DFT results

## Hf2Mn3Fe [R-3m, No. 166]
PBEsol results
average DOS within approximately ±0.2 eV of the Fermi level: 0.955 states/eV per atom
near-EF spin polarization: 7.06 %
maximum site-projected spin moment: 1.465 μ_B

## TiAgZn2 [Fm-3m, No. 225]
PBEsol+SOC results
average DOS within approximately ±0.2 eV of the Fermi level: 0.612 states/eV per atom
⟨vF⟩: 3.397 10⁵ m/s
Voigt–Reuss–Hill shear modulus: 48.94 GPa
VRH-averaged elastic modulus E: 129.7 GPa
second-order elastic constant C11: 153.0 GPa
second-order elastic constant C12: 108.7 GPa

## HfMnAu6 [C2/m, No. 12]
OFR2 results
average DOS within approximately ±0.2 eV of the Fermi level: 0.379 states/eV per atom
near-EF spin polarization: -11.05 %
maximum site-projected spin moment: 4.121 μ_B

## C15 HfW2 [Fd-3m, No. 227]
r2SCAN results
average DOS within approximately ±0.2 eV of the Fermi level: 0.398 states/eV per atom

## Ag4Mg5In [P4/mmm, No. 123]
vdW-DF-cx results
average DOS within approximately ±0.2 eV of the Fermi level: 0.281 states/eV per atom

## FeCoNi2 [I4/mmm, No. 139]
WC results
average DOS within approximately ±0.2 eV of the Fermi level: 0.659 states/eV per atom
⟨vF⟩: 3.454 10⁵ m/s
near-EF spin polarization: -53.33 %
maximum site-projected spin moment: 2.782 μ_B

## SnReS4 [P3m1, No. 156]
optB86b-vdW results
average DOS within approximately ±0.2 eV of the Fermi level: 0.342 states/eV per atom

## Ba2NiPtRu2Ge4 [P-4m2, No. 115], +1.5% isotropic strain within the (001) plane
optB88-vdW results
average DOS within approximately ±0.2 eV of the Fermi level: 0.417 states/eV per atom

## Ag2NiAu [P4/mmm]
LDA results
remark: doubtful: the average over energy may be far from the value at the Fermi level itself, and can even change the other way
average DOS within approximately ±0.2 eV of the Fermi level: 0.591 states/eV per atom

## TiWN2 [P3m1], +1.6% uniaxial strain along [1-100], other dimensions held
PBEsol results
average DOS within approximately ±0.2 eV of the Fermi level: 0.620 states/eV per atom
ΔE vs. the undeformed cell: 2.588 meV/atom
axial stress under uniaxial loading (tensile positive): 4.609 GPa

## Ru3Co3Ni [I4mm, No. 107], -3% isotropic strain within the (001) plane
PBEsol results
average DOS within approximately ±0.2 eV of the Fermi level: 1.326 states/eV per atom
near-EF spin polarization: -11.02 %
maximum site-projected spin moment: 1.065 μ_B
ΔE vs. the undeformed cell: 29.30 meV/atom
average in-plane stress (σxx + σyy)/2 (tensile > 0): -14.19 GPa

## bcc iron [Im-3m, No. 229], +3% isotropic strain within the (110) plane
PBEsol+SOC results
average DOS within approximately ±0.2 eV of the Fermi level: 0.933 states/eV per atom
maximum site-projected spin moment: 2.169 μ_B
largest single-atom μ_orb (magnitude): 0.047 μ_B
expt.: unstrained Fe (Im-3m): ordered moment = 2.2 μB (for Fe, by neutron scattering)